{"formula": "Sn3InO", "sg": "Pm-3m, #221", "case": "+2% biaxial strain in the (001) plane, other dimensions held", "xc": "SevenNet-l3i5 (machine-learned potential)", "remark": "without LO-TO splitting", "highest Γ-point phonon frequency [1/cm]": 80}
{"formula": "YTaSb", "sg": "P4/nmm", "xc": "PBEsol", "remark": "without LO-TO splitting", "highest Γ-point phonon frequency [1/cm]": 203}
{"formula": "OsTeSe", "sg": "Pmn21, #31", "xc": "r2SCAN50", "calculated lowest direct bandgap [eV]": 3.764}
{"formula": "Ti3In", "sg": "I4/mmm", "xc": "r2SCAN", "DOS near EF (about ±0.2 eV) [states/eV per atom]": 0.799, "average electron speed at the Fermi level [10⁵ m/s]": 2.712, "directionally averaged bare plasma frequency [eV]": 3.258, "ωp (basal plane) [eV]": 3.728, "intraband plasma energy for polarisation parallel to the c axis [eV]": 2.013, "directionally averaged resistivity–mean free path product [10⁻¹⁶ Ω m²]": 14.89}
{"formula": "VPd2Au", "sg": "P4/mmm, #123", "xc": "PBEsol", "DOS near EF (about ±0.2 eV) [states/eV per atom]": 0.918, "average electron speed at the Fermi level [10⁵ m/s]": 3.794, "shear modulus (VRH average) [GPa]": 66.50, "VRH Young's modulus [GPa]": 179.6, "elastic stiffness c11 [GPa]": 327.7, "elastic stiffness c12 [GPa]": 119.4}
{"formula": "SrBeSbH", "sg": "P3m1", "case": "-1.5% uniaxial strain along [0001]", "xc": "LDA", "remark": "without LO-TO splitting", "highest Γ-point phonon frequency [1/cm]": 1498}
{"formula": "LuIrF6", "sg": "R-3, #148", "xc": "HSE06", "volume per atom [Å³ per atom]": 16}
{"formula": "ZnIn", "sg": "P63/mmc, #194", "xc": "r2SCAN", "in-plane ρλ product [10⁻¹⁶ Ω m²]": 9.982, "product of resistivity and electron mean free path along the c direction [10⁻¹⁶ Ω m²]": 10.14}
{"formula": "Rb2YScSe4", "sg": "P2/m", "case": "+2.4% uniaxial strain along [001], other dimensions held", "xc": "HSE06", "calculated band gap [eV]": 2.5}
{"formula": "B20 nickel monosilicide", "xc": "PET-OMAD-S (machine-learned potential)", "volume per atom [Å³ per atom]": 11, "expt.": "NiSi (Pnma): volume = 12.15 Å³/atom (diffraction)"}
{"formula": "Zr4FeNi", "sg": "I422, #97", "xc": "EAM (force field)", "remark": "doubtful: it relaxed to a cell whose proportions differ from the given one's by over 8%", "volume per atom [Å³ per atom]": 18}
{"formula": "Ca2Ag", "sg": "I4/mcm, #140", "xc": "r2SCAN", "remark": "doubtful: the k-mesh, or the interpolation on it, may be too coarse", "lattice parameter a [Å]": 7.526, "unit-cell parameter c [Å]": 6.569}
{"formula": "MnIr2Al", "sg": "Fm-3m, #225", "case": "on the lattice of MnCo2Al", "xc": "HISS", "lowest zone-centre optic mode frequency (negative when imaginary) [1/cm]": 167.4}
{"formula": "rutile tin(IV) oxide", "sg": "P42/mnm, #136", "case": "+3.6% biaxial strain in the (110) plane", "xc": "HSE06", "calculated lowest direct bandgap [eV]": 2.028, "expt.": "unstrained SnO2 (P42/mnm): band gap = 3.6 eV (300 K, optical)"}
{"formula": "LaCo5Al2", "sg": "I4/mmm, #139", "xc": "LDA", "remark": "doubtful: it includes the strain energy of another functional's geometry", "ΔEf [eV/atom]": -0.1}
{"formula": "Ag2HgGeS3Se", "sg": "Cm", "xc": "HLE16", "remark": "doubtful", "mean electronic dielectric constant ε∞": 5.794, "long-wavelength refractive index n∞ averaged over polarisation directions": 2.407}
{"formula": "sodium bismuth disulfide", "sg": "R-3m, #166", "xc": "PBEsol", "lowest zone-centre optic mode frequency (negative when imaginary) [1/cm]": 92.14, "mean electronic dielectric constant ε∞": 8.637, "long-wavelength refractive index n∞ averaged over polarisation directions": 2.939}
{"formula": "Ta2WN3", "sg": "Amm2", "xc": "SevenNet-0 (machine-learned potential)", "lowest zone-centre optic mode frequency (negative when imaginary) [1/cm]": 82.81}
{"formula": "Pb3Bi2S6", "sg": "R-3m", "xc": "rVV10", "elastic stiffness c13 [GPa]": 30.40, "elastic stiffness c33 [GPa]": 56.35, "elastic stiffness c44 [GPa]": 29.98, "VRH Poisson's ratio": 0.263}
{"formula": "Zr2AgAl", "sg": "P4/mmm, #123", "case": "+1% uniaxial strain along [110]", "xc": "r2SCAN", "lattice parameter a [Å]": 3.077, "unit-cell parameter c [Å]": 8.208, "calculated density [g/cm^3]": 6.779, "avg. NN distance rNN [Å]": 2.968, "shortest Ag nearest-neighbour distance [Å]": 3.010, "longest Ag bond length in the first coordination shell [Å]": 3.077}
{"formula": "TaNbAs2O10", "sg": "Amm2, #38", "xc": "SevenNet-0 (machine-learned potential)", "shear modulus (VRH average) [GPa]": 28.46, "VRH Young's modulus [GPa]": 77.00, "VRH Poisson's ratio": 0.353, "polycrystalline longitudinal sound velocity [km/s]": 5.297, "shear sound speed (polycrystalline) [km/s]": 2.526, "elastic Debye temperature θD [K]": 339.1}
{"formula": "Zr3Cu2NiGa3", "sg": "P-62m, #189", "xc": "r2SCAN", "ΔEf [eV/atom]": -0.6}
{"formula": "Ga3AlSb3As", "sg": "Cm, #8", "xc": "HSE06", "mean interatomic distance between gallium and its 4 nearest neighbouring atoms [Å]": 2.612}
{"formula": "TiIn3", "sg": "I4/mmm, #139", "xc": "PET-OMAD-S (machine-learned potential)", "volume per atom [Å³ per atom]": 20}
{"formula": "BiCuSeO", "sg": "P4/nmm, #129", "case": "+1.5% biaxial strain in the (001) plane", "xc": "r2SCAN", "volume per atom [Å³ per atom]": 18}
{"formula": "Sn3Si6C", "sg": "Imm2", "case": "at 1 GPa", "xc": "r2SCAN", "DOS near EF (about ±0.2 eV) [states/eV per atom]": 0.120}
{"formula": "cubic barium difluoride", "sg": "Fm-3m, #225", "case": "+0.8% biaxial strain in the (110) plane", "xc": "GLLB-SC", "calculated lowest direct bandgap [eV]": 12.66, "expt.": "unstrained BaF2 (Fm-3m): smallest direct gap = 11.0 eV (far-UV reflectance)"}
{"formula": "Sr2LaBiO6", "sg": "R-3, #148", "xc": "PBEsol", "ΔEf [eV/atom]": -2.4}
{"formula": "NbRh2Pt", "sg": "P4/mmm, #123", "xc": "r2SCAN", "DOS near EF (about ±0.2 eV) [states/eV per atom]": 0.652, "average electron speed at the Fermi level [10⁵ m/s]": 3.832, "directionally averaged bare plasma frequency [eV]": 4.854, "ωp (basal plane) [eV]": 4.937, "intraband plasma energy for polarisation parallel to the c axis [eV]": 4.683, "directionally averaged resistivity–mean free path product [10⁻¹⁶ Ω m²]": 10.20}
{"formula": "MnSnS4", "sg": "P2/m, #10", "case": "+4.5% shear strain between [010] and [001]", "xc": "r2SCAN+rVV10", "avg. NN distance rNN [Å]": 2.398, "shortest Sn nearest-neighbour distance [Å]": 2.506, "longest Sn bond length in the first coordination shell [Å]": 2.572}
{"formula": "In4AlP4As", "sg": "I-4m2, #119", "xc": "DD-r2SCANH", "calculated lowest direct bandgap [eV]": 1.660}
{"formula": "CdZn2PBr3", "sg": "Pm, #6", "xc": "WC", "volume per atom [Å³ per atom]": 27}